InAl4Bi2Sb3 (R3m) by HSE06+D3 → E_f -0.1 eV atom⁻¹
(010) orthorhombic Ge2Li3Sn surface (Cmcm) by r²SCAN+rVV10 → surface energy per unit area 0.5 J m⁻²
(012) orthorhombic CaO5Sc3 surface (Cmcm) by r2SCAN → WF 3.7 eV
orthorhombic aluminum titanate (Pnnm) by HSE06 → average volume per atom 12 Å³ per atom
Ti3AlN (Pm-3m) by r2SCAN → shear modulus of elasticity 28 GPa, modulus of elasticity in tension 81 GPa
orthorhombic Ca2NiO4 (Pbam), temperature: 600, bands: hse06, doping: 21 by Boltzmann transport with scattering in proportion to the density of states (r²SCAN's bands fitted to HSE06's, with spin-orbit coupling) → Seebeck coefficient α with DOS-proportional scattering at an n-type doping level of 10²¹ cm⁻³ and 600 K -138 uV/K, thermoelectric power for 10²¹ holes/cm³ at 600 K assuming a relaxation time inversely proportional to the density of states 59 uV/K
tetragonal O5Sr2Ti2 (P4_2/mmc), wavelength: 633, thickness: 10 by r2SCAN → minimum plasma frequency over polarization directions 2.02 eV, second-largest principal plasma energy ħω_p as a fraction of the largest 1, spectral width of the transparent region above the lowest plasmon frequency 2.18 eV, spectral reflectance at 633 nm 6 %, plasmonic quality factor −ε_1/ε_2 at 633 nm 0.00, L* 30
ScSbO4 (P-421m) by r2SCAN → density 5.41 g/cm³, cohesive energy (E_coh) 5.54 eV atom⁻¹
trigonal B2S3Ta3 (P3m1) by r2SCAN → density 9.27 g/cm³, decomposition energy (negative if stable) 69 meV/atom, cohesive energy (E_coh) 6.64 eV atom⁻¹, density of states at the Fermi level 0.20 per eV per atom
NaBaP (P-62m) by TASK → theoretical smallest vertical gap minus fundamental gap at the TASK level 0.00 eV
orthorhombic BNiW (Cmcm) by PBEsol → magnetic moment per atom 0.0 Bohr magnetons per atom
orthorhombic K3Si2Te8TlZn2 (P222) by DD-r²SCANH with spin-orbit coupling → theoretical energy gap 2.1 eV
trigonal S6SiW2 (P-3m1) by optB86b-vdW → average volume per atom 18 Å³ per atom
orthorhombic BrI2NaSr (Pnma) by r2SCAN → average volume per atom 35 Å³ per atom
tetragonal As4Sn3 (I-42m) by r²SCAN+rVV10 → shear modulus of elasticity 24 GPa, modulus of elasticity in tension 61 GPa
tetragonal BaLi2S2 (I4/mmm) by r²SCAN+rVV10 → average volume per atom 20 Å³ per atom
orthorhombic Ba3O10Zn7 (Pnnm) by r2SCAN → E_f -2.0 eV atom⁻¹
(01-13) trigonal InSb2Se4Te2Tl3 surface (P3m1) by r2SCAN → surface energy per unit area 0.2 J m⁻²
tetragonal N4SbTi4 (I4/mmm) by r2SCAN → second-largest principal plasma energy ħω_p as a fraction of the largest 1, solar-weighted absorptance of a planar surface 31 %, luminous transmittance in daylight (10 nm film) 46 %, plasmonic quality factor −ε_1/ε_2 at 800 nm 1.41, spectral reflectance at 800 nm 76 %, polarization contrast in reflectance at 800 nm 26 points
MgCoB4 (P6/mmm) by r2SCAN → E_f -0.1 eV atom⁻¹
tetragonal Be3Cu2Te4 (P-4m2) by r²SCAN+rVV10 → E_f -0.2 eV atom⁻¹
CsPuO4 (P21/c) by r2SCAN → E_f -2.4 eV atom⁻¹
(10-11) alpha-tungsten carbide surface by PBEsol → surface energy per unit area 4.2 J m⁻²; vs experiment: WC (P-6m2): mean surface energy 2.8 J/m²
stibiocolumbite (NbO4Sb) by r2SCAN → theoretical energy gap 3.0 eV; vs experiment: band gap 3.12 eV (powder)
CsCu3S3 (Pm-3n), (221) surface by r2SCAN → surface energy per unit area 0.4 J m⁻²
trigonal Al2S4V (P-3m1), temperature: 300 by r²SCAN+rVV10 (remark: without scattering by spins) → maximum directional lattice thermal conductivity at 300 K from the Boltzmann transport equation with r2SCAN 32.29 W m-1 K-1, direction-averaged phonon thermal conductivity of the isotopically pure crystal at 300 K from the Boltzmann transport equation with r2SCAN 22.89 W m-1 K-1, κ_L along a at 300 K (BTE, r2SCAN) 32.29 W m-1 K-1, r2SCAN lattice thermal conductivity κ_L in the b direction at 300 K from the phonon Boltzmann equation 32.29 W m-1 K-1, phonon thermal conductivity along the c axis at 300 K from r2SCAN Boltzmann transport calculations 3.53 W m-1 K-1
rhombohedral CFY2 (R-3m) by r2SCAN → B_0 90 GPa
monoclinic titanium dioxide (C2/m) by r2SCAN → average volume per atom 13 Å³ per atom; vs experiment: TiO2 (P42/mnm): volume 10.41 Å³/atom (diffraction)
trigonal AlGa12InN14 (P3) by r2SCAN → shear modulus of elasticity 109 GPa, modulus of elasticity in tension 275 GPa
tetragonal Hf3O8Zr (I-42m) by r2SCAN → highest Γ-point phonon frequency without LO–TO splitting 718 1/cm, phonon frequency ω of the strongest Raman-active mode with 120 < ω < 400 cm⁻¹ 310 1/cm, Raman efficiency of the most intense line between 120 and 400 cm⁻¹ 257.0 10⁻⁹ per cm and steradian, integrated intensity of the strongest Raman peak between 120 and 400 cm⁻¹ relative to the whole spectrum 54 %, combined scattering efficiency of all Raman peaks from 120 to 400 cm⁻¹ (longitudinal optical phonons omitted) 306.3 10⁻⁹ per cm and steradian
orthorhombic Ba3SnTe (Pnma) by r2SCAN → shear modulus of elasticity 8 GPa, modulus of elasticity in tension 21 GPa
tetragonal molybdenum oxytetrafluoride (I4) by r2SCAN → B_0 12 GPa